First-principles data

When copper metaborate CuB2O4 is calculated with PBE (remark: in its own antiferromagnetic order), the net magnetic moment μ is 0.00 Bohr magnetons per atom.
When the lead tantalum selenide PbTaSe2 (space group P-6m2) is calculated with HSEsol, the net magnetic moment μ is 0.05 Bohr magnetons per atom.
We ran PBEsol on C14 Laves phase Fe2Nb and found that its net magnetic moment μ is 0.13 Bohr magnetons per atom.
We ran revTPSS on the cobalt silicide Co2Si (space group Pnma) and found that its net magnetic moment μ is 0.25 Bohr magnetons per atom.
We ran rev-vdW-DF2 on the bismuth manganese oxide BiMn2O5 (space group Pbam) (remark: in its own antiferromagnetic order) and found that its net magnetic moment μ is 0.00 Bohr magnetons per atom.
When the lanthanum copper manganese sulfide La4Cu6MnS10 (space group P-1) is calculated with r2SCAN, the net magnetic moment μ is 0.24 Bohr magnetons per atom.
When WCeO4Cl (space group Pc) is calculated with r²SCAN+D3, the net magnetic moment μ is 0.07 Bohr magnetons per atom.
We ran revTPSS on Cr3C2 (space group Pnma) and found that its net magnetic moment μ is 0.00 Bohr magnetons per atom.
Experiment gives EuZn2P2 (P-3m1) a saturation moment per atom of 1.36 μB (trigonal CaAl2Si2-type, single crystal, 2 K, SQUID magnetisation isotherm). We ran PBE on the europium zinc phosphide EuZn2P2 (space group P-3m1) and found that its net magnetic moment μ is 1.40 Bohr magnetons per atom.
When Ni2LuB2C (space group I4/mmm) is calculated with vdW-DF-cx, the net magnetic moment μ is 0.00 Bohr magnetons per atom.
When FeOCl (space group Pmmn) is calculated with LDA, the net magnetic moment μ is 0.33 Bohr magnetons per atom.
When corundum-type Nb2Co4O9 is calculated with HSEsol (remark: in its own antiferromagnetic order), the net magnetic moment μ is 0.00 Bohr magnetons per atom.
In experiments on CrO2 (P42/mnm), the saturation moment per atom is 0.69 μB (low-temperature saturation value). When rutile CrO2 is calculated with PBE, the net magnetic moment μ is 0.67 Bohr magnetons per atom.
As measured, GaV4Se8 (rhombohedral lacunar spinel, R3m) has a saturation moment per atom of 0.06462 μB (single crystal, in a saturating field, SQUID magnetometry). When lacunar spinel GaV4Se8 (space group F-43m) is calculated with rVV10, the net magnetic moment μ is 0.38 Bohr magnetons per atom.
We ran r²SCAN+D3 on T′-Nd2CuO4 (space group I4/mmm) (remark: in its own antiferromagnetic order; 4f moments left out) and found that its net magnetic moment μ is 0.00 Bohr magnetons per atom.
When NiLiPO4 (space group Pnma) is calculated with PBEsol (remark: in its own antiferromagnetic order), the net magnetic moment μ is 0.00 Bohr magnetons per atom.
We ran PBEsol on α-MoMnO4 (remark: in its own antiferromagnetic order) and found that its net magnetic moment μ is 0.00 Bohr magnetons per atom.
We ran vdW-DF2 on D03 GaFe3 and found that its net magnetic moment μ is 1.59 Bohr magnetons per atom.
We ran r²SCANh on KEuGeS4 (space group P21) and found that its net magnetic moment μ is 0.86 Bohr magnetons per atom.
When columbite Nb2MnO6 is calculated with PBE+D3 (remark: D3 may have made this false; in its own antiferromagnetic order), the net magnetic moment μ is 0.00 Bohr magnetons per atom.
When Fe2GeO4 (space group Fd-3m) is calculated with HSE06+D3 (remark: D3 may have made this false; in its own antiferromagnetic order), the net magnetic moment μ is 0.00 Bohr magnetons per atom.
When Fe3Si (Fm-3m) is measured, the saturation moment per atom is 1.2 μB (saturation magnetization). When D03 Fe3Si is calculated with revPBE+D3, the net magnetic moment μ is 1.21 Bohr magnetons per atom.
We ran HSEsol on Pt2B (space group P63/mmc) and found that its net magnetic moment μ is 0.05 Bohr magnetons per atom.
When W5Si3-type V5Si3 is calculated with LAK (remark: in its own antiferromagnetic order), the net magnetic moment μ is 0.00 Bohr magnetons per atom.
We ran rev-vdW-DF2 on perovskite MnGdO3 and found that its net magnetic moment μ is 0.60 Bohr magnetons per atom.
We ran RPBE on the lithium calcium osmium oxide LiCa3OsO6 (space group R-3c) (remark: in its own antiferromagnetic order) and found that its net magnetic moment μ is 0.00 Bohr magnetons per atom.
When iron pyrite (FeS2) is calculated with r²SCAN+D3, the net magnetic moment μ is 0.00 Bohr magnetons per atom.
We ran r²SCANh on the lanthanum silicide La3Si2 (space group P4/mbm) and found that its net magnetic moment μ is 0.18 Bohr magnetons per atom.
When the magnesium nickel carbide MgNi3C (space group Pm-3m) is calculated with PBE+D3, the net magnetic moment μ is 0.00 Bohr magnetons per atom.
We ran PBEsol on B2 CoHf and found that its net magnetic moment μ is 0.27 Bohr magnetons per atom.
When CuHg(SeO3)2 (space group P21/c) is calculated with r²SCAN0 (remark: in its own antiferromagnetic order), the net magnetic moment μ is 0.00 Bohr magnetons per atom.
In the lab, EuAuSb (P63/mmc) shows a saturation moment per atom of 2.28 μB (single crystal, in a saturating field, along c, Isothermal magnetization at 2 K). We ran r²SCAN+D3 on the europium gold antimonide EuAuSb (space group P63/mmc) and found that its net magnetic moment μ is 2.33 Bohr magnetons per atom.